Calculated properties

the Ti-Pt-Hg compound TiPtHg in P4/nmm, #129 was studied in HSE12s, where its mean atomic volume equals 17.8 A^3/atom.
Ti4Zn in I4/mmm (+1.2% biaxial strain in the (100) plane) was studied in DFT-r2SCAN (remark: without LO-TO splitting), where its highest optical phonon frequency at Γ equals 241 1/cm.
aluminum selenide (Al₂Se₅) in I4/m, #87 was studied in WC, where its theoretical E_g^dir equals 1.785 eV.
Within DFT-r2SCAN, MgCaO2 in R-3m (-0.8% biaxial strain in the (0001) plane) is found to have a mean atomic volume of 11.3 A^3/atom.
In the lab, LaNi3Cu2 (P6/mmm) shows a formation enthalpy of -128.3 kJ/mol (298 K). the La-Ni-Cu compound LaNi₃Cu₂ in Cmmm, #65 was studied in DFT (LDA) (remark: doubtful: it includes the strain energy of another functional's geometry), where its formation energy per atom equals -0.24 eV/atom.
Fe5Sn in P-3m1 was studied in WC, where its electronic DOS in a window of about ±0.2 eV centered on the Fermi energy equals 0.779 states/eV per atom, its spin polarization near E_F equals -28.07 % and its largest on-site spin moment equals 2.513 Bohr magnetons.
the Cu-Au-Sn compound CuAu₄Sn in C2/m, #12 was studied in DFT-PBEsol (remark: doubtful: the cells may differ in a second way, such as a distortion that only some of them made, so their differences needn't come from the stated change), where its mean interatomic distance between copper and its 12 nearest neighbouring atoms equals 2.871 Å and its mean interatomic distance between gold and its 12 nearest neighbouring atoms equals 2.928 Å.
Au2InGaSe4 in I-42m was studied in DFT (LDA), where its mean atomic volume equals 25.0 A^3/atom.
In experiments on unstrained Ni3Sn (P63/mmc), the band gap is 0 eV (a metal, no gap). Cu3Au-type Ni₃Sn ((001) in-plane biaxial strain of +1.5%) was studied in HSE12, where its theoretical band gap equals 0.00 eV.
Al₅PAs₂Sb₂ in Imm2, #44 was studied in DFT-PBEsol, where its harmonic average of the effective mass of holes over crystal directions equals 0.345 m_0, its Hill shear modulus equals 35.62 GPa, its VRH Young's modulus equals 90.55 GPa, its Poisson's ratio (Voigt–Reuss–Hill average) equals 0.271 and its calculated Vickers hardness (empirical relation) equals 5.378 GPa.
KAlSeTe in I212121 (+1.2% uniaxial strain along [010]) was studied in DFT (LDA), where its theoretical E_g^dir equals 2.326 eV.
Within DFT-HSE06, cesium gold mercury telluride (CsAuHgTe₂) in Cmme, #67 is found to have a theoretical E_g^dir of 1.846 eV and a harmonic average of the effective mass of holes over crystal directions of 0.563 m_0.
Measurements on unstrained Ag2VPO6 (C2/m) find a volume of 12.33 Å³/atom (diffraction). Within DFT-PBEsol, Ag2VPO6 in C2/m (-2% biaxial strain in the (010) plane) is found to have a mean atomic volume of 11.9 A^3/atom.
Within MACE-MPA-0+D3(BJ) (machine-learned potential), SiBr₂Cl in C2/m, #12 (remark: without LO-TO splitting) is found to have a highest optical phonon frequency at Γ of 591 1/cm.
Zr₃Ti₃Mn₂CoPd₃ in Cmm2, #35 was studied in SevenNet-l3i5 (machine-learned potential), where its Hill shear modulus equals 28.05 GPa, its VRH Young's modulus equals 78.76 GPa, its highest Γ-point phonon frequency of the simulation cell equals 228.4 1/cm, its ΔH_mix relative to ZrTiCoPd (P4mm) and ZrTiMnPd (P4mm) equals -10.96 meV atom⁻¹, its Poisson's ratio (Voigt–Reuss–Hill average) equals 0.404 and its speed of sound (longitudinal, polycrystalline) equals 4.743 km s⁻¹.
CdAl₄As₄S in R3m, #160 (+1% biaxial strain parallel to (10-10), zero out-of-plane strain) was studied in DFT-HSE06, where its theoretical band gap equals 2.24 eV.
Within DFT (LDA), Co3Si in P63/mmc (+3% biaxial strain in the (10-10) plane) is found to have a mean atomic volume of 10.2 A^3/atom.
In experiments on unstrained ZrS2 (1T trigonal (phase I), P-3m1), the highest zone-centre phonon is 332.7 cm⁻¹ (powder, Raman scattering). Within HSE06+D3(BJ), zirconium disulphide in R-3m, #166 ((0001) in-plane biaxial strain of -1%) (remark: without LO-TO splitting) is found to have a highest optical phonon frequency at Γ of 380 1/cm.
titanium(III) nitride ((111) in-plane biaxial strain of +2.4%) was studied in r2SCAN-L, where its electronic DOS in a window of about ±0.2 eV centered on the Fermi energy equals 0.458 states/eV per atom, its ⟨v_F⟩ equals 6.469 10⁵ m/s, its E_strained − E_unstrained equals 18.36 meV atom⁻¹ and its mean in-plane stress σ_∥ (positive = tensile) equals 12.79 GPa.
bismuth copper oxide (BiCuO₂) in P6₃/mmc, #194 was studied in DFT-r2SCAN, where its formation energy per atom equals -0.87 eV/atom.
Ge₂O in P-3m1, #164 was studied in MS2, where its electronic DOS in a window of about ±0.2 eV centered on the Fermi energy equals 0.351 states/eV per atom and its ⟨v_F⟩ equals 9.937 10⁵ m/s.
CrB-type CaSi in Cmcm (-3% uniaxial strain along [100]) was studied in BEEF-vdW, where its min. optical phonon freq. at Γ (imag. as negative) equals 153.0 1/cm.
Within DFT-PBEsol, zirconium niobium copper silicide (ZrNbCu₂Si₄) in P4mm, #99 is found to have a ρ(300 K) of 21.0 μΩ·cm.
Within MACE-MPA-0 (machine-learned potential), strontium molybdenum fluoride (SrMoF₆) in I4/m, #87 (under uniaxial strain of +2% in the [110] direction, other dimensions fixed) (remark: without LO-TO splitting) is found to have a highest optical phonon frequency at Γ of 577 1/cm.
methane in C2/c, #15 (under 6 GPa) was studied in r2SCAN+D3(BJ) (remark: without LO-TO splitting), where its highest optical phonon frequency at Γ equals 3242 1/cm.
Within r2SCAN+SOC, barium fluosilicate in R-3m, #166 (uniaxial strain ∥ [0001]: +1%) is found to have a theoretical band gap of 8.73 eV.
Within DD-r2SCANH, BaSrCaWO₆ in F-43m, #216 (lattice parameters set to BaSrCaSeO₆ values) is found to have a theoretical E_g^dir of 5.291 eV.
In the lab, PdF4 (Fdd2) shows a volume of 12.57 Å³/atom (diffraction). palladium(IV) fluoride in Fdd2, #43 was studied in MS-B86bl (remark: doubtful: it relaxed to a cell whose proportions differ from the given one's by over 8%), where its mean atomic volume equals 13.9 A^3/atom.
KBa2SbO5 in Immm (on the lattice of KBa2BiO5) was studied in DFT-r2SCAN, where its average nearest-neighbor distance equals 2.308 Å and its mean bond length between the Sb site and its 6 nearest neighbours equals 2.053 Å.
calcium cadmium zinc sulfide (CaCd₂ZnS₄) in R3m, #160 (lattice parameters set to CaCd₂ZnSe₄ values) was studied in HISS (remark: without LO-TO splitting), where its highest optical phonon frequency at Γ equals 305 1/cm.
zirconium niobium molybdenum nitride (ZrNbMoN₃) in P-3m1, #164 was studied in SevenNet-l3i5 (machine-learned potential), where its Hill shear modulus equals 99.43 GPa, its VRH Young's modulus equals 267.5 GPa, its elastic stiffness constant C11 equals 406.6 GPa, its elastic stiffness constant C12 equals 205.8 GPa, its elastic stiffness constant C13 equals 216.5 GPa and its elastic stiffness constant C33 equals 515.2 GPa.
GeSi₈C in R3m, #160 was studied in PET-OMat-S (machine-learned potential), where its bulk modulus equals 89 GPa.